DFT results

| Compound | Symmetry | System | measured | Method | Remark | Result |
|---|---|---|---|---|---|---|
| Sr2SeBr2 | P-3m1, No. 164 | - | - | r²SCAN+rVV10 | - | average volume per atom 33.7 Å^3/atom |
| LiBaLaWO6 | C2/c, No. 15 | - | - | HSE06 hybrid DFT | - | theoretical band gap 4.51 eV |
| SrYb2F6 | P-3m1, No. 164 | - | - | GGA-PBE | - | net magnetization 0.00 Bohr magnetons per atom |
| PmMg9Zn6Bi11 | P1, No. 1 | - | - | r2SCAN meta-GGA | 4f moments left out | net magnetization 0.00 Bohr magnetons per atom |
| MnCrO4 | P-421m, No. 113 | - | MnCrO4 (Cmcm): volume 12.84 Å³/atom (298 K, diffraction) | r²SCAN+U | - | average volume per atom 9.3 Å^3/atom |
| K2ScInSe4 | P2/m, No. 10 | - | - | r²SCAN+rVV10 | - | density 4.33 g/cm³; energy relative to competing phases 55 meV atom⁻¹; E_coh 3.88 eV atom⁻¹ |
| Fe3Ni | R-3m, No. 166 | transition: Curie | - | r²SCAN linear response | - | linear-response Curie–Weiss temperature ΘCW 2266 K; magnon bandwidth from linear-response theory 677 meV |
| AgAuCl4 | P21/c | - | AgAuCl4 (C2/c): volume 24.88 Å³/atom (diffraction) | rev-vdW-DF2 | - | average volume per atom 24.0 Å^3/atom |
| KLiF2 | Cmce, No. 64 | - | - | r²SCAN+rVV10 | - | net magnetization 0.00 Bohr magnetons per atom |
| MoN | P-6m2 | no spin | MoN (hexagonal): density 9.2 g/cm³ (298 K) | r2SCAN meta-GGA | - | density 9.14 g/cm³; E_coh 5.70 eV atom⁻¹; N(EF) 0.414 per eV per atom |
| MgRh4SbAs2 | P4/mmm, No. 123 | - | - | GGA-PBE | - | net magnetization 0.00 Bohr magnetons per atom |
| RuSeS | P213 | - | - | r2SCAN meta-GGA | - | bulk modulus B0 164 GPa |
| Li2MoO4 | C2 | - | - | r2SCAN meta-GGA | - | net magnetization 0.00 Bohr magnetons per atom |
| NiB2S2 | P-6m2, No. 187 | no spin | - | GGA-PBE | - | theoretical band gap 0.00 eV |
| MnNiP2 | P21/m, No. 11 | - | - | r²SCAN+rVV10 | - | maximum on-site magnetic moment 1.55 μB; magnetization 0.00 T; magnitude of the spin polarization at the Fermi level 0.0 %; min(E_non-FM) − EFM -25 meV per magnetic atom |
| Li3In2GaSn3 | Imm2 | - | - | r2SCAN meta-GGA | - | density 5.18 g/cm³; E_coh 2.74 eV atom⁻¹; N(EF) 0.032 per eV per atom |